Simulation summary

LAK run on cubic Br6Rb2Ru (space group Fm-3m, cubic) finished: density of states within about 0.2 eV of the Fermi energy = 0.682 states/eV per atom, spin polarisation near the Fermi level = -100 %, largest local spin magnetic moment μ_spin = 1.495 Bohr magnetons
r2SCAN+rVV10 run on rhombohedral GaLaNiPt (space group R3m, rhombohedral) finished: density of states within about 0.2 eV of the Fermi energy = 0.593 states/eV per atom, average Fermi velocity = 4.781 10⁵ m/s
HSE06 run on rhombohedral BiCsSTe (space group R3m, rhombohedral) finished: V/N = 35.5 Å^3/atom
LDA run on trigonal Al4AsN3 (space group P3m1, trigonal) finished: density of states within about 0.2 eV of the Fermi energy = 0.164 states/eV per atom
HISS run on cubic RuTiV2 (space group F-43m, cubic), under 6 GPa (remark: without LO-TO splitting) finished: highest optical phonon frequency at Γ = 320 cm-1
r2SCAN run on tetragonal GeO8Sn3 (space group P-4m2, tetragonal), -2% (110) biaxial strain finished: strain component in the direction normal to (110) = 2.269 %
r2SCAN run on monoclinic As2Au2CsK3 (space group Pm, monoclinic) (remark: without LO-TO splitting) finished: highest optical phonon frequency at Γ = 208 cm-1
HSE06 run on Ba2SrNb2O8 (space group R-3m) finished: calculated lowest direct band-gap energy E_dir = 6.029 eV
r2SCAN run on tetragonal SSeZn2 (space group I-42d, tetragonal), +1% biaxial strain in (110), no Poisson relaxation finished: E_strain = 2.189 meV/atom, average of the two in-plane principal stresses (tension taken as positive) = 1.625 GPa
r2SCAN run on L10 FePt (space group P4/mmm, tetragonal), uniaxial strain ∥ [100]: +3%, transverse dimensions constant finished: density of states within about 0.2 eV of the Fermi energy = 0.659 states/eV per atom, average Fermi velocity = 5.002 10⁵ m/s, spin polarisation near the Fermi level = -59.72 %, largest local spin magnetic moment μ_spin = 3.338 Bohr magnetons, E_strain = 14.36 meV/atom, tension-positive uniaxial stress = 9.891 GPa; vs experiment: FePt (P4/mmm): ordered moment = 2.8 μB (for Fe, by neutron diffraction, on a bulk sample)
SG4 run on rock-salt ZrC (space group Fm-3m), +1% uniaxial strain along [111] finished: density of states within about 0.2 eV of the Fermi energy = 0.153 states/eV per atom, average Fermi velocity = 5.440 10⁵ m/s, E_strain = 1.513 meV/atom, tension-positive uniaxial stress = 3.867 GPa
SOGGA11 run on rhombohedral AlBN2 (space group R3m, rhombohedral), +3% (0001) biaxial strain finished: calculated lowest direct band-gap energy E_dir = 3.828 eV
r2SCAN+D3(BJ)-ATM run on tetragonal AlCu2InS4 (space group I-42m, tetragonal), -4.5% axial strain in the [001] direction finished: V/N = 19.2 Å^3/atom
LDA run on tetragonal CuMg2Sc2 (space group I4/mmm, tetragonal), -1.5% axial strain in the [100] direction finished: density of states within about 0.2 eV of the Fermi energy = 0.964 states/eV per atom
r2SCAN+SOC run on monoclinic HfSi4W2Zr (space group Pm, monoclinic) finished: E_form = -0.43 eV/atom
r2SCAN run on cubic BN3Zr4 (space group Pm-3m, cubic) finished: lowest zone-center optical phonon frequency (negative if imaginary) = 202.5 cm-1
PBEsol run on Ca2V2O7 (space group P-1), +2% biaxial strain in the (001) plane finished: ε(0) = 17.9
PBEsol run on monoclinic Fe3Ni2 (space group C2/m, monoclinic) finished: E_form = 0.03 eV/atom
PET-OMat-S (machine-learned potential) run on rhombohedral CdGeSe7Zn5 (space group R3m, rhombohedral) finished: E_form = -0.58 eV/atom
r2SCAN run on Ba2STe (space group R-3m) finished: V/N = 38.2 Å^3/atom
GFN1-xTB (tight binding) run on tetragonal Ag2I4Zn (space group I-4, tetragonal) finished: V/N = 35.9 Å^3/atom
r2SCAN run on orthorhombic MoSiTi (space group Ima2, orthorhombic) finished: lattice parameter a = 4.949 angstrom, lattice parameter b = 6.018 angstrom, unit-cell edge length c = 5.958 angstrom, ρ_calc = 6.434 g/cm^3, nearest-neighbor distance averaged over all atoms = 2.529 angstrom
PET-MAD-S 1.6 (machine-learned potential) run on hexagonal Ga2Ir (space group P-62m, hexagonal) finished: lowest zone-center optical phonon frequency (negative if imaginary) = 77.75 cm-1
PBEsol run on monoclinic CGe3Si6Sn2 (space group C2, monoclinic) finished: E_form = 0.17 eV/atom
LDA run on tetragonal CsRb3Te2 (space group P-4m2, tetragonal) finished: harmonic average of the effective mass of holes over crystal directions = 1.979 mₑ
HSE06 run on hexagonal CuGaHf (space group P-6m2, hexagonal) finished: V/N = 16.3 Å^3/atom
r2SCAN+D3(BJ) run on Hf3SnSe6Te2 (space group P2/m) finished: ρ_calc = 6.941 g/cm^3, nearest-neighbor distance averaged over all atoms = 2.718 angstrom, lattice parameter a = 6.708 angstrom, lattice parameter b = 3.800 angstrom, unit-cell edge length c = 12.98 angstrom, conventional-cell β = 90.62 deg
r2SCAN run on tetragonal Al2GeTe (space group I-42d, tetragonal), applied [100]–[001] shear of +2.25% finished: E_strain = 1.749 meV/atom, shear stress τ = 0.932 GPa
PBEsol run on MgZrPdAg (space group F-43m) finished: lowest zone-center optical phonon frequency (negative if imaginary) = 81.42 cm-1, λep = 0.692, electron mean free path (EMFP) at 300 K = 2.813 nm
r2SCAN run on tetragonal CGe2Sn3 (space group I-4m2, tetragonal), -2% axial strain in the [001] direction finished: average transverse strain = 0.619 %
LDA run on CsRb2KH4 (space group Cmmm) finished: V/N = 23.4 Å^3/atom
r2SCAN+D3(BJ)-ATM run on hexagonal LiO (space group P-6m2, hexagonal) finished: ε(0) = 9.0